When Ag2CuS4Sb (I-4, #82) (using the Ag2CuAsS4 cell parameters) is calculated with TASK, the theoretical smallest direct gap is 0.610 eV.
We ran HSE06 hybrid DFT on Ag3PO4 (silver orthophosphate) (P-3m1, #164) (-0.5% [11-20] uniaxial strain) and found that its theoretical smallest direct gap is 2.428 eV, its strain energy per atom is 0.086 meV per atom and its uniaxial stress σ (positive in tension) is -0.384 GPa.
We ran r2SCAN meta-GGA on chalcopyrite silver thiogallate (-4.5% biaxial strain in (001), no Poisson relaxation) and found that its theoretical smallest direct gap is 1.845 eV. Experiment gives unstrained AgGaS2 (I-42d) a band gap of 2.62 eV (298 K).
We ran HSE06 hybrid DFT on BaCuSeF (P4/nmm) and found that its theoretical smallest direct gap is 2.633 eV. As measured, it has a band gap of 3.0 eV (optical measurement).
We ran DFT (PBEsol) on Cd3MgSe6Zn2 (P3m1, #156) and found that its theoretical smallest direct gap is 0.781 eV.
When CuH3Sr (Cmc21, #36) (external pressure of 2.5 GPa) is calculated with HSE06 hybrid DFT, the theoretical smallest direct gap is 2.114 eV.
We ran r2SCAN meta-GGA on YSbO3 (R3m) (on the lattice of InSbO3) and found that its theoretical smallest direct gap is 3.980 eV.
When Al2InSb3 (I-4m2, #119) is calculated with DD-r²SCANH, the theoretical smallest direct gap is 1.509 eV.